{"compound": "orthorhombic BaSi2", "space_group": "Pnma", "system": "-2% uniaxial deformation along [010]", "method": "r2SCAN meta-GGA", "remark": "without LO-TO splitting", "highest zone-center phonon [cm⁻¹]": 507, "experimental value": "BaSi2 (orthorhombic, Pnma): highest zone-centre phonon = 486 cm⁻¹ (film, Raman microscopy)"}
{"compound": "BeCd2ZnTe4", "space_group": "R3m", "method": "r2SCAN meta-GGA", "lowest optical phonon at the zone centre (negative if imaginary) [cm⁻¹]": 27.03, "mean electronic relative permittivity": 7.488, "long-wavelength refractive index (mean over directions)": 2.736}
{"compound": "RbNbO3", "space_group": "R3m", "method": "DFT-LDA", "volume [Å³ per atom]": 12.9, "experimental value": "RbNbO3 (P-1): volume = 17.27 Å³/atom (diffraction)"}
{"compound": "CuAl2-type Fe2B", "system": "under an applied pressure of 4 GPa", "method": "HSE06 hybrid DFT", "remark": "without LO-TO splitting", "highest zone-center phonon [cm⁻¹]": 576}
{"compound": "TaFe4Pd", "space_group": "F-43m", "method": "PBEsol+DMFT", "theoretical band gap [eV]": 0.00}
{"compound": "MgGaAlSe2Te2", "space_group": "P1", "method": "DFT (PBEsol)", "remark": "doubtful", "electron effective mass [electron masses]": 0.38}
{"compound": "NbZr5C6", "space_group": "P-3m1", "method": "DFT (PBEsol)", "volume [Å³ per atom]": 12.4}
{"compound": "Cd3HgS3Te", "space_group": "P3m1", "method": "PET-OMAD-S (machine-learned potential)", "elastic constant C44 [GPa]": 12.08, "Poisson's ratio (Hill average)": 0.375, "longitudinal speed of sound in a polycrystal [km/s]": 3.520, "transverse speed of sound in a polycrystal [km/s]": 1.575, "elastic Debye temperature [K]": 176.2}
{"compound": "ScCuSi", "space_group": "P-62m", "system": "on the lattice of ScRuSi", "method": "HSEsol", "theoretical band gap [eV]": 0.00}
{"compound": "YZn2Al2", "space_group": "I4/mmm", "method": "DFT (PBEsol)", "elastic constant C33 [GPa]": 142.9, "elastic constant C44 [GPa]": 65.88, "Poisson's ratio (Hill average)": 0.242, "longitudinal speed of sound in a polycrystal [km/s]": 5.667, "transverse speed of sound in a polycrystal [km/s]": 3.307, "elastic Debye temperature [K]": 417.9}
{"compound": "Cd3STe2", "space_group": "Imm2", "system": "biaxially strained by -2% in the (001) plane", "method": "DFT (PBEsol)", "remark": "without LO-TO splitting", "highest zone-center phonon [cm⁻¹]": 268}
{"compound": "Zr2FeRh", "space_group": "P4/mmm", "method": "MACE-MPA-0 (machine-learned potential)", "lowest optical phonon at the zone centre (negative if imaginary) [cm⁻¹]": 83.23}